| Formula | Space group | Case | Functional | Remark | Calculated energy band gap [eV] | experiment |
|---|---|---|---|---|---|---|
| C₆H₁₆CoN₁₀O₈ | P1̄ | +3.6% biaxial strain in the (001) plane | optPBE-vdW | - | 0.82 | - |
| ScIr₂Hf intermetallic | Fm3̄m | - | HSEsol | - | 0.00 | - |
| cubic potassium cadmium fluoride | - | - | MS-B86bl | - | 3.50 | - |
| cobalt chromium chloride CoCrCl₆ | R3̄ | - | DFT (PBEsol) | - | 0.00 | - |
| aluminum vanadium niobium oxide AlVNb₂O₈ | Cm | spins ferromagnetic | DFT (r2SCAN) | - | 0.65 | - |
| C₁₆H₁₁N₃ | P1̄ | at 3 GPa | M08-SO | - | 4.49 | - |
| Bi₂GaSbTe₆ | Pm | - | r²SCAN+rVV10 | - | 0.00 | - |
| zinc molybdate | I4₁/a | - | DFT (PBEsol) | - | 1.56 | ZnMoO4 (P2/c): band gap = 3.17 eV (powder, diffuse reflectance) |
| strontium fluoride | P4/nmm | - | HISS | - | 9.91 | - |
| zinc indium aluminum telluride ZnInAlTe₄ | I4̄ | - | revPBE0 | - | 2.57 | - |
| tungsten hafnium oxide WHfO₄ | P4/nbm | - | DFT (r2SCAN) | doubtful: a missing or small moment may come from starting with too little spin, or none | 0.00 | - |
| BaIr | Cmcm | - | hybrid DFT (HSE06) | - | 0.00 | - |